First-principles data

PBEsol predicts that NbGaS$_4$ [R-3m, rhombohedral] (lattice fixed to that of InNbS$_4$) has a density of states within about 0.2 eV of the Fermi energy of 0.405 states/eV per atom.

HSE06@PBE gives SnCd$_2$GeO$_6$ [R3, rhombohedral] (lattice fixed to that of Zn$_2$SnGeO$_6$) a calculated bandgap energy of 3.4 eV.

WC predicts that TaZrCN [R3m] has a calculated bandgap energy of 0.0 eV.

PBEsol gives Cr$_3$TiO$_6$ [R3, rhombohedral] (uniaxial [1-100] strain of +2%, laterally clamped) (remark: doubtful: the average over energy may be far from the value at the Fermi level itself, and can even change the other way) a density of states within about 0.2 eV of the Fermi energy of 0.387 states/eV per atom.

MACE-MPA-0 (machine-learned potential) predicts that Al$_2$CuNi [P4/mmm, tetragonal] (-1.5% isotropic strain within the (110) plane) has a cell volume per atom of 12 Å³/atom.

r2SCAN+D3(BJ) predicts that SnZnO2 [P4mm] has a density of states within about 0.4 eV of the Fermi energy of 0.126 states/eV per atom.

MACE-MPA-0 (machine-learned potential) gives In$_2$SiGeO$_7$ [Cm, monoclinic] (-0.8% [001] uniaxial strain) a strain energy of 0.324 meV/atom and an applied uniaxial stress (σ > 0 for tension) of -0.992 GPa.

LDA predicts that hcp Ru has a cell volume per atom of 13 Å³/atom. In experiments on it, the volume is 13.57 Å³/atom (diffraction).